Simulation summary

| formula | space group | system | method | remark | result | expt. |
|---|---|---|---|---|---|---|
| InGaAl₄N₆ | No. 8 | - | PBE0+D3(BJ)-ATM | - | calculated largest spacing between adjacent energy levels near the Fermi level 4.329 eV; calculated gap between the highest occupied and lowest unoccupied levels 4.329 eV | - |
| anatase (TiO₂) | - | (110) surface, 5.3 Å thick film | DFT (PBE) | doubtful: it includes the strain energy of another functional's geometry | surface energy 0.90 J/m² | TiO2 (anatase, I41/amd): mean surface energy = 0.74 J/m² (anhydrous surface) |
| ScTaPb2Ge2 | C2 | - | PET-OMAD-S (machine-learned potential) | doubtful: the cell and its end members may not have kept one structure | excess enthalpy over a mechanical mixture of F222 ScTaGe₄ and F222 ScTaPb₄ 101.9 meV/atom | - |
| SnGe₂SiO₈ | No. 35 | neutral vacancy on the oxygen sublattice (next to 2 Ge and 1 Si), supercell size: 24 atoms, reference: pure elements | DFT (LDA) | doubtful: it includes the strain energy of another functional's geometry | defect formation enthalpy ΔH_f 4.53 eV | - |
| Ag₂ZnO₄ | No. 141 | substitutional gallium impurity at the zinc site, 1 out of 4 | DFT (PBE) | doubtful | total magnetization of the cell 0.000 μ_B; max. atomic spin moment m_s 0.000 μ_B | - |
| chalcopyrite CuBS₂ | - | neutral boron antisite on the copper site, 32-atom supercell | DFT (LDA) | doubtful | calculated largest spacing between adjacent energy levels near the Fermi level 0.815 eV | undoped CuBS2 (I-42d): band gap = 3.61 eV (powder, UV-Vis diffuse reflectance) |
| GeSb₂Se₂Te₂ | No. 160 | atomically thin sheet, layer number N = 1 | rev-vdW-DF2 | doubtful | CBM depth below vacuum 5.26 eV | - |
| (100)-oriented MnP-type PtGe surface | No. 62 | 5.7 Å thick film | DFT (r2SCAN) | doubtful | electronic density of states near the Fermi level (within about 0.2 eV) 0.542 states/eV per atom | - |
| MgInAlO4 | R3m | neutral O vacancy (next to 3 Al), 28-atom cell, from the pure elements | DFT (PBEsol) | - | defect formation enthalpy ΔH_f 6.28 eV | - |
| Ge₇Si₅ | No. 8 | neutral germanium self-interstitial, 36-atom supercell | DFT (PBE) | - | calculated largest spacing between adjacent energy levels near the Fermi level 0.370 eV; calculated gap between the highest occupied and lowest unoccupied levels 0.000 eV | - |
| (112̄0)-oriented ZnO surface | - | 8.2 Å thick film | DFT (LDA) | doubtful: it includes the strain energy of another functional's geometry | surface energy 1.14 J/m² | - |
| Cu2HgSiSe4 | C2 | - | DFT (PBEsol) | - | calculated E_gap 0.00 eV | - |